DFT results

In the lab, CdCO3 (R-3c) shows a bulk modulus of 97 GPa. According to PBEsol, Reuss's bound at 300 K, calcite-type CdCO₃ has a Reuss bulk modulus at 300 K by PBEsol of 91.2 GPa.

According to PBEsol, Reuss's bound at 300 K, antiperovskite Cu₃PdN has a Reuss bulk modulus at 300 K by PBEsol of 181 GPa.

At the PBEsol, Reuss's bound at 300 K level, Pt₃Ca₂Si₅ (space group Ibam) shows a Reuss bulk modulus at 300 K by PBEsol of 126.2 GPa.

At the PBEsol, Reuss's bound at 300 K level, HgAuYb (space group P6̄2m) shows a Reuss bulk modulus at 300 K by PBEsol of 66 GPa.

At the PBEsol, Reuss's bound at 300 K level, Mo₅Zn₂Mg₂N₉ (space group R3m) shows a Reuss bulk modulus at 300 K by PBEsol of 256.2 GPa.

At the PBEsol, Reuss's bound at 300 K level, RuPa (space group Cmcm) shows a Reuss bulk modulus at 300 K by PBEsol of 155 GPa.

In the lab, TaB (Cmcm) shows a bulk modulus of 302 GPa (compression measurement). At the PBEsol, Reuss's bound at 300 K level, TaB (space group I4₁/amd) shows a Reuss bulk modulus at 300 K by PBEsol of 294 GPa.

At the PBEsol, Reuss's bound at 300 K level, Tl₆Tm (space group Fm3̄m) shows a Reuss bulk modulus at 300 K by PBEsol of 39 GPa.

According to PBEsol, Reuss's bound at 300 K, Al₃Re₅Sc₄ (space group P6̄m2) has a Reuss bulk modulus at 300 K by PBEsol of 155.1 GPa.

At the PBEsol, Reuss's bound at 300 K level, Th4Si3 (space group I-43d) shows a Reuss bulk modulus at 300 K by PBEsol of 86.9 GPa.

According to PBEsol, Reuss's bound at 300 K, Zr3Si2 (space group P4/mbm) has a Reuss bulk modulus at 300 K by PBEsol of 136.8 GPa.

At the PBEsol, Reuss's bound at 300 K level, InPmTe₂ (space group R3̄m) shows a Reuss bulk modulus at 300 K by PBEsol of 29 GPa.

According to PBEsol, Reuss's bound at 300 K, Pd2Cd2In (space group P4/mbm) has a Reuss bulk modulus at 300 K by PBEsol of 100 GPa.

In experiments on Os4YP12 (Im-3), the bulk modulus is 189 GPa (filled skutterudite). At the PBEsol, Reuss's bound at 300 K level, skutterudite Os₄YP₁₂ shows a Reuss bulk modulus at 300 K by PBEsol of 182.9 GPa.

At the PBEsol, Reuss's bound at 300 K level, Nb₂TiGeC₂ (space group P6₃/mmc) shows a Reuss bulk modulus at 300 K by PBEsol of 209.2 GPa.

According to PBEsol, Reuss's bound at 300 K, Mg₂TmPm (space group Fm3̄m) has a Reuss bulk modulus at 300 K by PBEsol of 41 GPa.